Ce2MgGe2 (P4/mbm): theory against experiment

Volume. Measurements give 24.92 Å³/atom (diffraction). Calculations give 24.89 Å³/atom with r2SCAN.